Within DFT-PBEsol, Cu1 Ni2 Sn1 (I4/mmm, tetragonal) ((001) biaxial strain, ε = +2%) is found to have a volume of 13 Å^3/atom. Measurements on unstrained Cu1 Ni2 Sn1 (Fm-3m) find a volume of 13.05 Å³/atom (diffraction).
Ag (Fm-3m) (-0.75% biaxial strain in the (110) plane) was studied in r²SCAN+D4, where its DOS near E<sub>F</sub> (about ±0.2 eV) equals 0.253 states/eV per atom, its ⟨v<sub>F</sub>⟩ equals 14.83 10⁵ m/s, its intraband plasma frequency ω<sub>p</sub> (isotropic average) equals 9.407 eV, its orientationally averaged ρλ figure of merit equals 8.424 10⁻¹⁶ Ω m², its elastic strain energy equals 0.965 meV/atom and its mean biaxial stress (tension positive) equals -1.312 GPa. Measurements on unstrained Ag (Fm-3m) find a plasma energy of 9.2 eV (Drude fit with constant interband permittivity).
Br5 Cs4 Tl1 (I4, tetragonal) was studied in DFT-PBEsol, where its stiffness matrix element C33 equals 26.33 GPa, its stiffness matrix element C44 equals 2.86 GPa, its ν<sub>H</sub> equals 0.308, its polycrystalline P-wave velocity equals 2.175 km/s, its polycrystalline transverse sound velocity equals 1.146 km/s and its Debye temperature Θ<sub>D</sub> from the average sound velocity equals 107.8 K.
gallium antimonate (P2<sub>1</sub>/c, monoclinic) was studied in DFT-r2SCAN, where its average distance from the Ga site to its 6 nearest neighbors equals 1.991 Å.